Simulation summary

## Cs8Pb7HgBr24 (P-1)
r2SCAN+rVV10 results
volume per atom: 39 Å³/atom

## GdYBi22Cu8O48 (C2)
r2SCAN+U results
volume per atom: 15 Å³/atom

## Ba2Cu19Li10 (P-6m2, no. 187)
DFT-r2SCAN results
volume per atom: 17 Å³/atom

## Cu2HfI6 (P1, no. 1)
r2SCAN+D4 results
volume per atom: 35 Å³/atom

## GeTe (R-3m, no. 166)
r2SCAN+rVV10 results
volume per atom: 28 Å³/atom
experiment: GeTe (Fm-3m): volume = 27.27 Å³/atom (diffraction)

## Ni4Sb2Y (I4/mcm, no. 140)
DFT-r2SCAN results
volume per atom: 16 Å³/atom

## Al7CuZr4 (R-3m, no. 166)
DFT-r2SCAN results
volume per atom: 17 Å³/atom

## Ba3HfO5 (I-42m, no. 121)
DFT-r2SCAN results
volume per atom: 19 Å³/atom

## F2IPr (R-3m, no. 166)
r2SCAN+rVV10 results
volume per atom: 21 Å³/atom

## Cu2Se4SiSr (C2, no. 5)
r2SCANh results
volume per atom: 23 Å³/atom

## O6SiTeZn (P312, no. 149)
DFT-r2SCAN results
volume per atom: 10 Å³/atom

## ordered GaSe0.5S0.5 (P63mc, no. 186)
HSEsol results
volume per atom: 24 Å³/atom

## Zr2Ge2SbTe (P4mm)
DFT-r2SCAN results
volume per atom: 21 Å³/atom

## PtTa4Zn2 (Immm, no. 71)
DFT-r2SCAN results
volume per atom: 16 Å³/atom

## calcite-type BO3Yb
DFT-r2SCAN results
volume per atom: 11 Å³/atom
experiment: BO3Yb (P63/mcm): volume = 10.53 Å³/atom (diffraction)

## HoSc3Se (Pbcm, no. 57)
DFT-r2SCAN results
volume per atom: 25 Å³/atom